## Sn6GeSi5 [Pm], Ga substituting for Si (site 3 of 5), 1 in 10
SG4 results
remark: doubtful: it includes the strain energy of another functional's geometry
substitution energy E_sub: -0.14 eV

## SnIn₂CuAu₂ [P-4m2], Pb-on-In substitution (Pb_In) (4-fold site), 1-in-8 replacement
SevenNet-0 (machine-learned potential) results
substitution energy E_sub: 0.42 eV

## HfMoGe [Pnma], (100) surface, 10.4 Å film
DFT-LDA results
WF: 3.60 eV

## Co₄HfSc [F-43m], neutral missing Hf atom (v_Hf), 24-site supercell, all Δμ = 0 relative to the elemental phases
r2SCAN meta-GGA results
remark: doubtful: the cells may be in different spin or electronic states, so their differences needn't come from the stated change
defect formation enthalpy ΔHf: -0.51 eV

## NbLi₂F₆ [C2/m]
PET-MAD-S 1.6 (machine-learned potential) results
mean atomic volume: 10.6 A^3/atom
measured: NbLi2F6 (P-31m): volume 10.95 Å³/atom (diffraction)

## PtRb₂H₄ [P4₂/mnm], neutral missing Pt atom (v_Pt), 56-site supercell, all Δμ = 0 relative to the elemental phases
MACE-MPA-0 (machine-learned potential) results
defect formation enthalpy ΔHf: 3.15 eV

## SnPd₂Tm [Fm-3m]
HSE06 hybrid DFT results
density of electronic states g(E) within roughly 0.2 eV on either side of the Fermi level: 2.175 states/eV per atom
spin polarization P close to the Fermi level: -83.13 %
max. atomic spin moment ms: 1.778 μB

## Rh2Pt [Pnma], neutral Rh vacancy (site 1 of 2), 24-atom cell
BEEF-vdW results
density of electronic states g(E) within roughly 0.4 eV on either side of the Fermi level: 1.578 states/eV per atom

## beta-InSe, Co-on-Se substitution (Co_Se), x_Co = 6.25%
r²SCAN+rVV10 results
cell parameter a: 4.009 angstrom
lattice parameter c: 16.37 angstrom
mean dopant–neighbour distance over the 3 closest atoms: 2.736 angstrom
volume change per atom: -3.994 %

## TiS [P-6m2]
HSE12s results
density of electronic states g(E) within roughly 0.4 eV on either side of the Fermi level: 0.134 states/eV per atom

## Nb4VC2N3 [P3m1], Co substituting for V, 1 in 4
AM05 results
remark: doubtful: it includes the strain energy of another functional's geometry
substitution energy E_sub: 2.28 eV

## MgPd6Ag5 [Cmmm], (010) surface, 6.0 Å film
r2SCAN meta-GGA results
mean nearest-neighbour distance: 2.742 angstrom
z_max − z_min of the slab's atomic positions: 4.245 angstrom
smallest interatomic separation: 2.683 angstrom

## Ba2AuO2I [R-3m], (11-20) surface, 6.5 Å film
DFT (PBEsol) results
ionization energy: 3.73 eV

## VHfSi₂O₇ [C2]
r²SCAN+D3(BJ)-ATM results
max. atomic spin moment ms: 2.398 μB

## Ga₂Ni₄La₂Ca [C2/m]
PET-OMat-S (machine-learned potential) results
mean atomic volume: 19.5 A^3/atom

## BaScAuTe3 [Cmcm], (110) surface, 12.5 Å film
PET-MAD-S 1.6 (machine-learned potential) results
remark: doubtful: the cells may differ in a second way, such as a distortion that only some of them made, so their differences needn't come from the stated change
surface energy γ: 0.38 J/m^2

## ZnPd₃Mg₂ [P4/mmm]
DFT-LDA results
remark: doubtful: it includes the strain energy of another functional's geometry
enthalpy of formation: -0.69 eV per atom

## W₄C₃ [R-3m], neutral native W interstitial (Wᵢ), 28-site supercell
MS-B86bl results
density of electronic states g(E) within roughly 0.4 eV on either side of the Fermi level: 0.434 states/eV per atom

## Ga₇P₆As [R3m], neutral P antisite on the Ga site (P_Ga) (site 2 of 7), 42-site supercell, all Δμ = 0 relative to the elemental phases
PET-MAD-S 1.6 (machine-learned potential) results
defect formation enthalpy ΔHf: 2.76 eV

## SnGa₃Pd [P2₁/m]
HSEsol results
computed bandgap energy: 0.00 eV

## skutterudite Pt₄ThGe₁₂, Zn-on-Pt substitution (Zn_Pt), 1-in-8 replacement
optB88-vdW results
density of electronic states g(E) within roughly 0.4 eV on either side of the Fermi level: 0.388 states/eV per atom

## ZnNi₂SrF₈(010) surface [Cmmm], 10.5-Å-thick slab
DFT (PBEsol) results
max. atomic spin moment ms: 1.675 μB

## MgCd4Se5 [I-4], (100) surface, 4.8 Å film
r2SCAN meta-GGA results
surface energy γ: 0.55 J/m^2

## ScBr₃, atomically thin sheet
sX-LDA results
computed maximum bandgap in the neighbourhood of the Fermi energy: 4.322 eV
computed ε(lowest unoccupied) − ε(highest occupied): 4.322 eV

## D03 YMg₃ [Fm-3m], neutral missing Mg atom (v_Mg) (next to 8 Mg), 32-atom supercell, Y-rich conditions
DFT-LDA results
remark: doubtful: it includes the strain energy of another functional's geometry
defect formation enthalpy ΔHf: 1.77 eV

## Cr₃Ti₃CN₅ [P3m1], neutral missing Cr atom (v_Cr) (site 3 of 3), 48-site supercell, all Δμ = 0 relative to the elemental phases
HSE06 hybrid DFT results
remark: not the ground state; doubtful: it includes the strain energy of another functional's geometry
defect formation enthalpy ΔHf: 3.64 eV

## ZnPt₂RhSc₄(10-10) surface [R-3m], 4.0-Å-thick slab
HSE12s results
computed bandgap energy: 0.00 eV

## Hf₂SSe₃ [P2/m]
HISS+SOC results
CBM effective mass: 0.48 m₀

## SnRh₂(001) surface [Pnma], 16.0-Å-thick slab
r2SCAN meta-GGA results
WF: 4.58 eV

## Sc4AgZn2Al [R-3m], neutral Sc-on-Al antisite, 32-atom cell
r2SCAN meta-GGA results
density of electronic states g(E) within roughly 0.4 eV on either side of the Fermi level: 0.850 states/eV per atom

## CaLa4Au5 [P4/mmm]
PET-OMAD-S (machine-learned potential) results
elastic tensor component C44: 16.10 GPa
Poisson's ratio (Voigt–Reuss–Hill average): 0.393
speed of sound (longitudinal, polycrystalline): 2.861 km s⁻¹
shear sound speed (polycrystalline): 1.202 km s⁻¹
Debye temperature derived from elastic moduli: 137.7 K

## WGe₂(101) surface [I4/mmm], 6.1-Å-thick slab
DFT-LDA results
WF: 4.93 eV